First-principles data

Q: What does HSE06+D3 give for Bi$_{2}$Sb$_{4}$SeTe$_{8}$ (P3m1)?
A: The cell volume per atom is 32 Å^3/atom.

Q: What does AM05 give for NbCo2Al (P4/mmm)?
A: The cell volume per atom is 12 Å^3/atom.

Q: What does DFT-PBEsol give for Ag$_{2}$CuAsS$_{4}$ (C2)?
A: The cell volume per atom is 20 Å^3/atom.

Measurements on YbNiIn2 (Cmcm) find a volume of 21.08 Å³/atom (diffraction).
Q: What does DFT-PBEsol give for YbNiIn$_{2}$ (Cmcm)?
A: The cell volume per atom is 20 Å^3/atom.

Task: estimate the DFT (r2SCAN) result for PtAg$_{3}$Cu$_{4}$ (Pmm2) (+1% equibiaxial strain in (100)).
Answer: cell volume per atom 14 Å^3/atom

Q: What does rVV10 give for GeI$_{3}$F (Pnma) (under an applied pressure of 4.5 GPa)?
A: The cell volume per atom is 29 Å^3/atom.

Task: estimate the r²SCAN-L result for ScWO$_{4}$ (Cmmm).
Answer: cell volume per atom 12 Å^3/atom

Task: estimate the DFT-PBEsol result for Ag2HgGeSOTe2 (P1) (-0.5% biaxial strain in the (001) plane).
Answer: cell volume per atom 23 Å^3/atom